DFT results

Q: What does PET-OMAD-S (machine-learned potential) give for BaSrCaMgSi$_2$O$_8$ [P3m1, trigonal] (+1.5% uniaxial deformation along [0001])?
A: The E$_{strained}$ − E$_{unstrained}$ is 1.914 meV/atom and the uniaxial stress σ (positive in tension) is 3.150 GPa.

In the lab, In3P2Sb (alloy, F-43m) shows a highest zone-centre phonon of 295 cm⁻¹ (film, room-temperature Raman scattering).
Task: estimate the GGA-PBEsol result for In3P2Sb [I-4m2] (remark: without LO-TO splitting).
Answer: top zone-centre optical mode 299 cm⁻¹

Q: What does DFT-LDA give for Ba$_4$Sn$_3$PbO$_{12}$ [Im-3m, cubic] (remark: doubtful: it includes the strain energy of another functional's geometry)?
A: The E$_f$ is -2.44 eV atom⁻¹.

Q: What does PBE+D3(BJ) give for cubic perovskite cesium tin bromide (+1% uniaxial deformation along [110])?
A: The mean atomic volume is 39.7 Å^3/atom.

Task: estimate the SevenNet-0+D3(BJ) (machine-learned potential) result for CsPbBr$_2$Cl [P4/mmm, tetragonal] (-0.8% equibiaxial strain in (100)).
Answer: mean atomic volume 39.5 Å^3/atom

Q: What does GGA-PBEsol give for IrCoSi4 [R-3m] (at 1.5 GPa)?
A: The mean atomic volume is 13.7 Å^3/atom.

Q: What does HSE06@PBE give for SnPbZr$_2$O$_6$ [Pmm2, orthorhombic] (+1.5% strain along the [010] axis, no transverse cell relaxation)?
A: The calculated electronic band gap is 2.48 eV.

Q: What does PET-MAD-S 1.6 (machine-learned potential) give for NaBBr₄ [Cmcm] (remark: without LO-TO splitting)?
A: The top zone-centre optical mode is 597 cm⁻¹.

Q: What does GGA-PBE give for GeSi$_9$ [R3m, rhombohedral] (+2% strain along the [1-100] axis, no transverse cell relaxation) (remark: doubtful: the k-points may have missed a band edge, or a crossing of bands)?
A: The electron effective mass m* is 0.29 m0.

Measurements on GaAlO3 (alloy, R-3c) find a band gap of 6.45 eV (film, XPS energy-loss onset).
Q: What does PBE+D3(BJ) give for GaAlO3 [R3]?
A: The calculated electronic band gap is 3.63 eV.

Q: What does GGA-PBEsol give for MoV3O8 [C2/m] (-0.75% biaxial strain in the (001) plane)?
A: The magnetic moment is 0.29 μB/atom.

Q: What does GGA-PBE give for Ti$_2$CGe MAX phase (-2.25% strain along the [0001] axis, no transverse cell relaxation) (remark: doubtful: it includes the strain energy of another functional's geometry)?
A: The E$_{strained}$ − E$_{unstrained}$ is 16.85 meV/atom.

Task: estimate the GGA-PBE result for ScAlIn$_2$N$_4$ [P2/m, monoclinic] (-2% equibiaxial strain in (001)).
Answer: E$_{strained}$ − E$_{unstrained}$ 12.48 meV/atom and avg. in-plane stress (+ = tension) -8.987 GPa

Task: estimate the GGA-PBE result for SrZrCo$_4$As$_4$ [C2/m, monoclinic] (non-spin-polarized).
Answer: DOS near E$_F$ (about ±0.2 eV) 1.173 states/eV per atom

Task: estimate the HSE06 hybrid DFT result for HfZr$_3$O$_8$ [Amm2, orthorhombic].
Answer: calculated smallest direct gap 5.939 eV

Q: What does GGA-PBEsol give for YScNb$_2$O$_8$ [P2, monoclinic] (-1.5% equibiaxial strain in (001))?
A: The a-axis length is 4.932 Å, the unit cell dimension b is 5.317 Å, the lattice constant c is 5.203 Å, the density is 5.472 g cm⁻³, the mean NN distance is 1.948 Å and the shortest center-to-vertex distance in the Y coordination polyhedron is 2.261 Å.

Task: estimate the GGA-PBE result for ZrNbCl$_6$ [Fm-3m, cubic].
Answer: mean atomic volume 29.8 Å^3/atom

Task: estimate the SevenNet-0 (machine-learned potential) result for IrPtSi4 [R-3m] (at 2 GPa).
Answer: mean atomic volume 15.7 Å^3/atom

Task: estimate the GW (G0W0 from PBE) result for KLiSe [P4/nmm, tetragonal].
Answer: calculated electronic band gap 4.26 eV

Q: What does GGA-PBEsol give for BaS [P63/mmc] (+2.4% uniaxial strain along [1-100], other dimensions held)?
A: The mean NN distance is 3.194 Å, the shortest center-to-vertex distance in the S coordination polyhedron is 3.194 Å and the d$_{max}$ from S to its first coordination shell is 3.206 Å.

When Al2Cu (I4/mcm) is measured, the band gap is 0 eV (Al2Cu type, a metal, no gap).
Task: estimate the GGA-PBE result for θ-Al$_2$Cu [I4/mcm, tetragonal].
Answer: calculated electronic band gap 0.00 eV

Q: What does r2SCAN meta-GGA give for GaBPAs [P3m1, trigonal] (-2.4% biaxial strain in (0001), no Poisson relaxation)?
A: The calculated electronic band gap is 0.00 eV.

Task: estimate the PBE+D3(BJ) result for Hf$_3$V$_2$Se$_8$Te$_2$ [P3m1, trigonal] (+0.75% uniaxial deformation along [1-100]).
Answer: magnetic moment 0.15 μB/atom

Q: What does PW91 give for AuSbO$_2$ [R-3m, rhombohedral]?
A: The E$_f$ is -0.60 eV atom⁻¹.

Task: estimate the PET-OMat-S (machine-learned potential) result for CsKAgGaCl6 [P42/mmc].
Answer: G$_{VRH}$ 9.23 GPa, isotropic Young's modulus in the Voigt–Reuss–Hill (VRH) scheme 24.29 GPa, elastic stiffness coefficient c$_{11}$ 28.47 GPa, elastic stiffness coefficient c$_{12}$ 14.43 GPa, elastic stiffness coefficient c$_{13}$ 16.98 GPa and elastic stiffness coefficient c$_{33}$ 52.94 GPa

As measured, RuS2 (Pa-3) has a volume of 14.72 Å³/atom (diffraction).
Q: What does GGA-PBEsol give for pyrite-type ruthenium disulfide [Pa-3, cubic]?
A: The mean atomic volume is 14.5 Å^3/atom.

In experiments on NbC (Fm-3m), the formation enthalpy is -138.1 kJ/mol (cubic, 298 K).
Q: What does MACE-MPA-0 (machine-learned potential) give for B1 niobium carbide?
A: The E$_f$ is -0.55 eV atom⁻¹.

Task: estimate the r2SCAN meta-GGA result for TaVN$_2$ [Amm2, orthorhombic] (+0.8% equibiaxial strain in (001)).
Answer: d$_{max}$ from N to its first coordination shell 2.214 Å and ε$_{zz}$ (z normal to the (001) plane) -0.436 %

In experiments on LaFeO3 (orthorhombic perovskite, Pnma) at ambient pressure, the ordered moment is 3.9 μB (for Fe).
Q: What does SCAN give for LaFeO$_3$ (lanthanum ferrite) [R-3c, rhombohedral] (pressure: 12 GPa)?
A: The DOS near E$_F$ (about ±0.2 eV) is 0.365 states/eV per atom, the spin polarization near E$_F$ is -48.29 % and the largest local magnetic moment (spin contribution) is 3.167 Bohr magnetons.

Q: What does r2SCAN meta-GGA give for a sheet of VS2 (on the lattice of VSe2)?
A: The spin polarization near E$_F$ is 97.64 % and the largest local magnetic moment (spin contribution) is 1.244 Bohr magnetons.

Experimentally, CuCl (F-43m) has a highest zone-centre phonon of 173 cm⁻¹ (single crystal, 80 K, Raman).
Q: What does GGA-PBEsol give for CuCl [Fm-3m] (remark: without LO-TO splitting)?
A: The top zone-centre optical mode is 52 cm⁻¹.

Task: estimate the GGA-PBE result for WNb$_2$ [Fmmm, orthorhombic].
Answer: DOS near E$_F$ (about ±0.2 eV) 0.892 states/eV per atom and Fermi-surface average of v$_F$ 5.782 10⁵ m/s